| compound | symmetry | system | measured | functional | remark | result |
|---|---|---|---|---|---|---|
| lanthanum copper oxytelluride | P4/nmm | neutral vacant O site, 32-atom simulation cell | undoped LaCuOTe (ZrCuSiAs type, P4/nmm): band gap 2.3 eV (direct) | DD-RSH-CAM | - | calculated width of the largest electronic gap close to EF 1.360 eV; calculated E_gap (HOMO-LUMO) 1.360 eV |
| HLaO | R3̄m | neutral vacant H site, 24-atom simulation cell | - | r²SCAN+D3(BJ) | - | calculated width of the largest electronic gap close to EF 2.368 eV; calculated E_gap (HOMO-LUMO) 0.761 eV |
| beryllium diphosphide | C2/c | substitutional B impurity at the Be site (site 2 of 2), 1 of 8 replaced | - | mBJ | - | calculated width of the largest electronic gap close to EF 1.052 eV; calculated E_gap (HOMO-LUMO) 0.000 eV |
| In₃N₇Sc₃Y | Cm | neutral vacant In site (site 1 of 3), 42-atom simulation cell | - | DD-r²SCANH | doubtful: the moment doesn't fit the electron count, so bands are partly filled on this k-mesh | calculated width of the largest electronic gap close to EF 1.917 eV; calculated E_gap (HOMO-LUMO) 0.000 eV; M_tot per cell 2.5 Bohr magnetons; largest on-site spin moment 0.554 Bohr magnetons |
| H₃LiMg | R3̄ | - | - | B1WC | - | calculated width of the largest electronic gap close to EF 4.910 eV; calculated E_gap (HOMO-LUMO) 4.910 eV |
| Al₃GaN₄ | R3m | substitutional As impurity at the N site (site 6 of 8), As doping level: 4.17% | Al0.75Ga0.25N (alloy, wurtzite, P63mc): band gap 5.25 eV (film, 300 K, deep-UV photoluminescence) | HSE06 | - | calculated width of the largest electronic gap close to EF 3.091 eV; calculated E_gap (HOMO-LUMO) 3.091 eV |
| In₄N₅Sc | Cm | neutral N self-interstitial, 30-atom simulation cell | - | PBEsol | - | calculated width of the largest electronic gap close to EF 0.495 eV; calculated E_gap (HOMO-LUMO) 0.000 eV |
| Ag₂CrF₈Ga | Cmmm | neutral vacant F site (next to 1 Cr), 24-atom simulation cell | - | vdW-DF-cx | doubtful | calculated width of the largest electronic gap close to EF 0.382 eV |
| FeGa3 | P42/mnm | - | - | HISS | - | calculated width of the largest electronic gap close to EF 1.046 eV; calculated E_gap (HOMO-LUMO) 1.046 eV |
| As₄Ga₇HgP₄ | P1 | long dopant–dopant distance | - | r²SCAN | - | calculated width of the largest electronic gap close to EF 0.283 eV; calculated E_gap (HOMO-LUMO) 0.283 eV |
| defect pyrochlore potassium niobate | - | - | - | HSE06 | - | calculated width of the largest electronic gap close to EF 4.638 eV; calculated E_gap (HOMO-LUMO) 4.638 eV |
| Ge₃SSn₂Te₄ | Cm | - | - | HSE06 | - | calculated width of the largest electronic gap close to EF 0.800 eV; calculated E_gap (HOMO-LUMO) 0.800 eV |